Calculated properties

B2 NiAl in Pm-3m, No. 221 / vdW-DF2 / lattice constant a: 2.936 Å [measured: a = 2.887 Å (B2)]
cubic Y2O3 in Ia-3 / HSE06+D3 / bulk modulus: 157 GPa [measured: bulk modulus = 145 GPa]
tetragonal ScAu2 in I4/mmm, No. 139 / r2SCAN, corrected for spin-orbit coupling / formation energy: -0.90 eV/atom [measured: formation enthalpy = -250.2 kJ/mol (high-temperature direct synthesis calorimetry)]
GdScO3 in Pnma / r²SCAN / volume: 12.6 Å³/atom [measured: volume = 12.47 Å³/atom (diffraction)]
monoclinic BiVO2(SeO3)2 in P21/c, No. 14 / RPBE (remark: it relaxed far from the starting structure) / volume: 21.0 Å³/atom [measured: volume = 13.71 Å³/atom (293 K, diffraction)]
tetragonal Zr2Co in I4/mcm, No. 140 / HSE / volume: 19.3 Å³/atom [measured: volume = 18.62 Å³/atom (diffraction)]
orthorhombic Na3VB6O13 in P212121, No. 19 / revTPSS / volume: 11.0 Å³/atom [measured: volume = 10.77 Å³/atom (273 K, diffraction)]
hexagonal Cr2GaC in P63/mmc, No. 194 / GGA-PBE / lattice constant a: 2.877 Å / lattice constant c: 12.523 Å [measured: a = 2.88, c = 12.61 Å (MAX phase)]
tetragonal KO2 in I4/mmm, No. 139 / PBE+D3 / magnetic moment: 0.33 μB/atom
strontianite (SrCO3) / B3LYP, Reuss's bound, as under hydrostatic pressure / bulk modulus: 56 GPa [measured: bulk modulus = 58 GPa (strontianite, isothermal, pressure derivative assumed 4, DAC compression)]
cubic Cu12Sb4S13 in I-43m, No. 217 / r2SCAN0 / volume: 19.1 Å³/atom [measured: volume = 19.00 Å³/atom (295 K, diffraction)]
Nd2Te3 in Pnma / HSE06, corrected for spin-orbit coupling / formation energy: -1.72 eV/atom [measured: Nd2Te3 (phase not stated): formation enthalpy = -190 kcal/mol (298 K)]